{"formula": "tetragonal TiTa₃Co₈", "sg": "#115", "xc": "DFT (PBEsol)", "calculated band gap E_g [eV]": 0.00}
{"formula": "hexagonal WMo₃S₆Se₂", "sg": "#187", "case": "+0.75% uniaxial strain along [11-20]", "xc": "PBE+D3(BJ)", "hole eff. mass (directional harmonic avg.) [m_e]": 0.762, "ΔE vs. the undeformed cell [meV/atom]": 0.590, "axial stress under uniaxial loading (tensile positive) [GPa]": 1.562}
{"formula": "trigonal W₂Mo₂S₃Se₅", "sg": "#156", "xc": "hybrid DFT (HSE06)", "calculated band gap E_g [eV]": 1.12}
{"formula": "rhombohedral ScBN₂", "sg": "#146", "xc": "vdW-DF-cx", "calculated band gap E_g [eV]": 0.59}
{"formula": "trigonal Ba₃SrNb₂O₉", "sg": "#164", "case": "+2% uniaxial strain along [0001]", "xc": "PET-MAD-S 1.6 (machine-learned potential)", "ΔE vs. the undeformed cell [meV/atom]": 1.244, "axial stress under uniaxial loading (tensile positive) [GPa]": 1.305}
{"formula": "orthorhombic CdIn₂Se₄", "sg": "#39", "case": "on the lattice of ZnIn2Se4", "xc": "DFT (PBEsol)", "remark": "doubtful", "hole eff. mass (directional harmonic avg.) [m_e]": 0.170}
{"formula": "Au3PdSn4", "sg": "P2/m", "case": "-2% uniaxial strain along [100]", "xc": "DFT (PBE)", "longest Au bond length in the first coordination shell [Å]": 2.976, "mean transverse normal strain [%]": 0.640}
{"formula": "orthorhombic Pb₂SnTiO₆", "sg": "#38", "case": "+1% biaxial strain in the (001) plane", "xc": "DFT (PBEsol)", "longest Ti bond length in the first coordination shell [Å]": 2.182, "perpendicular strain ε_⊥ along the (001) normal [%]": -1.367}
{"formula": "BaTiO3", "sg": "Pm", "case": "+0.5% biaxial strain in the (001) plane", "experiment": "BaTiO3 (P4mm): band gap 3.3 eV (n-type)", "xc": "GW (G0W0@PBE)", "calculated band gap E_g [eV]": 3.26}
{"formula": "WSSe", "case": "sheet", "xc": "DFT (PBEsol)", "lowest zone-center optical phonon frequency (negative if imaginary) [cm⁻¹]": 202.5}
{"formula": "SnGeSi12", "sg": "R3m", "case": "+1.5% biaxial strain in the (0001) plane", "xc": "DFT (r2SCAN)", "ΔE vs. the undeformed cell [meV/atom]": 6.087, "mean in-plane stress (negative in compression) [GPa]": 3.003}
{"formula": "hexagonal GdPt₅", "sg": "#191", "xc": "DFT (PBEsol)", "formation energy per atom [eV atom⁻¹]": -0.68}
{"formula": "tetragonal KLaTi₂O₆", "sg": "#121", "xc": "hybrid DFT (HSE06)", "calculated lowest direct band-gap energy E_dir [eV]": 3.478}
{"formula": "ScInN2", "sg": "I41/amd", "xc": "DFT (LDA)", "hole eff. mass (directional harmonic avg.) [m_e]": 0.532}
{"formula": "orthorhombic Ba₂LaAg₃O₇", "sg": "#47", "xc": "BLYP", "electronic DOS in a window of about ±0.4 eV centered on the Fermi energy [states/eV per atom]": 0.249}
{"formula": "orthorhombic PbV₂O₆", "sg": "#62", "case": "+2.4% shear strain between [001] and [010]", "experiment": "unstrained PbV2O6 (Pnma): band gap 2.6 eV", "xc": "hybrid DFT (HSE06)", "calculated band gap E_g [eV]": 3.18}
{"formula": "hcp Nb", "sg": "P63/mmc", "xc": "PBEsol+SOC", "electronic DOS in a window of about ±0.2 eV centered on the Fermi energy [states/eV per atom]": 1.366}
{"formula": "C54 TiSi2", "sg": "Fddd", "case": "+3% uniaxial strain along [001]", "xc": "DFT (PBE)", "electronic DOS in a window of about ±0.2 eV centered on the Fermi energy [states/eV per atom]": 0.398, "axial stress under uniaxial loading (tensile positive) [GPa]": 10.22}
{"formula": "rhombohedral GaInAsSb", "sg": "#160", "xc": "DFT (PBE)", "remark": "without LO-TO splitting", "maximum zone-center phonon frequency (no LO-TO splitting) [cm⁻¹]": 229}
{"formula": "tetragonal Ca₂Cu₆P₅", "sg": "#139", "experiment": "a = 4.017, c = 24.663 Å (tetragonal, single and double Cu-P layers, 300 K, powder XRD)", "xc": "DFT (PBE)", "a-axis length [Å]": 4.015, "c-axis length [Å]": 24.64, "calculated density [g cm⁻³]": 5.153, "mean NN distance [Å]": 2.448, "shortest Ca–X distance (X in the first shell) [Å]": 3.035, "longest Ca bond length in the first coordination shell [Å]": 3.195}
{"formula": "rhombohedral Cu₂ZrSiO₆", "sg": "#146", "xc": "DFT (PBEsol)", "calculated density [g cm⁻³]": 5.729, "mean NN distance [Å]": 1.872, "a-axis length [Å]": 5.093, "c-axis length [Å]": 13.26, "average nearest-neighbor distance at the 6-coordinate Zr site [Å]": 2.112}
{"formula": "trigonal HgZn₃S₄", "sg": "#156", "xc": "DFT (r2SCAN)", "calculated band gap E_g [eV]": 1.28}
{"formula": "orthorhombic Al₄As₃Sb", "sg": "#38", "case": "on the lattice of Ga4As3Sb", "xc": "DFT (r2SCAN)", "calculated lowest direct band-gap energy E_dir [eV]": 1.156}
{"formula": "rhombohedral Hf₃SSe₅", "sg": "#146", "case": "+1% biaxial strain in the (0001) plane", "xc": "r²SCAN+D3(BJ)", "calculated band gap E_g [eV]": 0.95}